{"compound": "Pb3STe2", "space_group": "I4/mmm", "system": "-1.2% uniaxial strain along [001]", "method": "PET-MAD-S 1.6 (machine-learned potential)", "volume [Å³/atom]": 32.1}
{"compound": "NaLiHfMoO6", "space_group": "R3", "method": "PET-MAD-S 1.6+D3(BJ) (machine-learned potential)", "volume [Å³/atom]": 11.4}
{"compound": "monoclinic SnCd3Sc2O8", "space_group": "Cm", "system": "+2% uniaxial strain along [001]", "method": "GGA-PBEsol", "volume [Å³/atom]": 13.9}
{"compound": "monoclinic SbAl2BN4", "space_group": "Cm", "system": "at 5 GPa", "method": "GGA-PBEsol", "volume [Å³/atom]": 10.2}
{"compound": "monoclinic ZnCaCd2Mg2S6", "space_group": "Cm", "method": "GGA-PBEsol", "volume [Å³/atom]": 23.8}
{"compound": "Fe3Co2Pd", "space_group": "P4/mmm", "method": "PET-OMat-S (machine-learned potential)", "volume [Å³/atom]": 12.3}
{"compound": "gamma-TiAl", "space_group": "P4/mmm", "system": "-1.2% biaxial strain in the (100) plane", "method": "LDA", "volume [Å³/atom]": 15.0}
{"compound": "rock-salt MgSe", "space_group": "Fm-3m", "method": "CHGNet 0.3.0 (machine-learned potential)", "volume [Å³/atom]": 20.8}
{"compound": "tetragonal ZrSe2", "space_group": "P4_2/nmc", "method": "PET-OMAD-S (machine-learned potential)", "volume [Å³/atom]": 23.3}
{"compound": "orthorhombic MgK2O2", "space_group": "Immm", "method": "MACE-MPA-0 (machine-learned potential)", "volume [Å³/atom]": 18.7}
{"compound": "NbMo", "space_group": "Pm-3m", "method": "r²SCAN", "volume [Å³/atom]": 16.9}
{"compound": "B2 RuHf", "space_group": "Pm-3m", "method": "SCAN", "volume [Å³/atom]": 16.4, "measured": "volume 16.77 Å³/atom (diffraction)"}
{"compound": "karrooite (Ti2MgO5)", "system": "+2% biaxial strain in the (001) plane", "method": "GFN1-xTB (tight binding)", "volume [Å³/atom]": 10.2, "measured": "unstrained Ti2MgO5 (Cmcm): volume 11.37 Å³/atom (diffraction)"}
{"compound": "orthorhombic Cr2PBr2I", "space_group": "Pmm2", "method": "LDA", "volume [Å³/atom]": 23.2}
{"compound": "cubic IrLiCs2C6N6", "space_group": "Fm-3m", "system": "+1.2% biaxial strain in the (001) plane", "method": "GGA-PBEsol", "volume [Å³/atom]": 19.4, "measured": "unstrained IrLiCs2C6N6 (Fm-3m): volume 19.25 Å³/atom (diffraction)"}
{"compound": "cubic WSrO3", "space_group": "Pm-3m", "method": "r²SCAN", "volume [Å³/atom]": 12.7}